Simulation summary

At the r²SCAN+rVV10 level, Cs2I6KSc (space group Fm-3m) shows a net spin moment of 0.00 μB per atom.
At the r2SCAN level, nantokite (ClCu) (temperature: 600, doping: 21) shows an n-type PF_max (best axis, 600 K, τ = 10 fs) of 5.9 μW/(cm K²), a hole conductivity effective mass at p = 10²¹ cm⁻³ and 600 K of 2.28 mₑ, a Nv*K* (p = 10²¹ cm⁻³, T = 600 K) of 2.8 and a doping-optimized p-type power factor along the most favorable axis at 600 K for a 10 fs scattering time of 46.4 μW/(cm K²).
According to r2SCAN, MgScAlO4 (space group R3m) has a mass density of 3.54 g/cm3, an energy relative to competing phases of 54 meV atom⁻¹ and a cohesive energy of 6.33 eV/atom.
According to r2SCAN, Ge2LiN3 (space group Cmc21) has an optical dielectric constant calculated with r2SCAN of 4.79.
According to r2SCAN, CdF6Pb2 (space group Immm) has a computed energy band gap of 4.26 eV.
At the r²SCAN+rVV10 level, tetradymite Bi2STe2 shows a net spin moment of 0.00 μB per atom.
According to r2SCAN, LaO12Sb5 (space group R-3m) has a net spin moment of 0.00 μB per atom.
At the r²SCAN+rVV10 level, K2MgSnTe4 (space group I-42m) shows a formation energy of -0.91 eV/atom.
According to r²SCAN+rVV10, BeBrY (space group P-3m1) has a formation energy of -1.03 eV/atom.
According to HSE06, BaNaP (space group P-62m) has a formation energy of -0.90 eV/atom.
At the HSE06 level, Ag2GeMgTe4 (space group I-4) shows a computed energy band gap of 1.12 eV.
At the r²SCAN+rVV10, for the best-conducting or the mean polarisation level, IInLi (space group P-1) (wavelength: 570, thickness: 10) shows an energy of the first plasmon for the polarisation of highest conductivity or averaged over polarisations of 3.72 eV.
Experimentally, PbTe (Fm-3m) has a formation enthalpy of -70.6 kJ/mol (at 298 K). At the r2SCAN level, rock-salt PbTe shows a formation energy of -0.50 eV/atom.
According to HSE06, O4Tl3V (space group I-43m) has a computed minimum direct energy gap of 3.43 eV.
According to r2SCAN, NaICl4 (space group P4/mbm) has a net spin moment of 0.00 μB per atom.
According to r²SCAN+rVV10, η-Cu2In (space group P63/mmc) has a planar-surface αs of 30 %, a negative of the ratio of the real to the imaginary part of the permittivity at 633 nm of 0.09 and a R at 633 nm of 63 %.
According to rev-vdW-DF2, TlOH·H2O (space group Pc) has a potential well depth ΔE of the polar state of 14.9 meV atom⁻¹ and a polarisation switching energy barrier Eb of 14.9 meV atom⁻¹.
According to HSE06, ZrSnSe4 (space group Cmc21) has a computed energy band gap of 1.03 eV.
At the r2SCAN level, O4Sn3 (space group C2/c) shows a formation energy of -1.58 eV/atom.
At the DD-r²SCANH with spin-orbit coupling level, CaHNbO4 (space group P21) shows a computed energy band gap of 5.61 eV.
At the r2SCAN level, tetragonal CsAuCl3 perovskite (space group I4/mmm) shows a formation energy of -1.27 eV/atom.
At the PBEsol, of the electrons alone, at long wavelengths level, AlF4Na (space group C2) shows a real part of the refractive index of 1.333 and an optical birefringence of 0.014.
According to r2SCAN, orthorhombic perovskite CaO3Ti (gap: G0W0, wavelength: 589, thickness: 500) has a computed EP at the smallest direct gap of 0.55 eV.
According to r2SCAN, TiP-type AsZr has a mean Zr 3d5/2 core-level shift due to screening of -0.03 eV.
According to Boltzmann equation in r²SCAN, B8BaO6 (space group C2/m) (temperature: 300) has a direction-averaged lattice contribution to the thermal conductivity at 300 K from Boltzmann transport theory at the r2SCAN level of 4.08 W/mK.
According to r²SCAN+rVV10, Rb2CuSbCl6 (space group Fm-3m) has a formation energy of -1.51 eV/atom.
According to r2SCAN, Cl2F2KSb (space group P21/m) has a computed energy band gap of 4.17 eV.
According to r2SCAN, In2LiMg (space group I4/mmm) has a net spin moment of 0.00 μB per atom.
According to PBEsol, Bi3Cs2Pd3 (space group P-6m2) has a volume per atom of 33.5 Å3/atom.
At the r2SCAN level, LuNi2Zr3 (space group Cmmm) shows a max. atomic moment of 0.11 μB, a spontaneous magnetization of 0.05 T and a magnitude of the spin polarisation P at the Fermi energy of 5 %.
According to HSE06, BaHgO2 (space group R-3m) has a computed energy band gap of 3.98 eV.
At the r2SCAN level, BC2Sc2 (space group I4/mmm) shows a signed spin polarisation of the current (majority +, minority −) of 0.0 %, a min. plasma freq. over all directions of 2.94 eV, a largest principal value of the plasma frequency tensor of 5.34 eV, a ρ × λ of 15.6 10⁻¹⁶ Ω m², a minimum ρλ over the transport axes of 10.5 10⁻¹⁶ Ω m² and a ρλ figure of merit along the least favorable axis of 20.6 10⁻¹⁶ Ω m².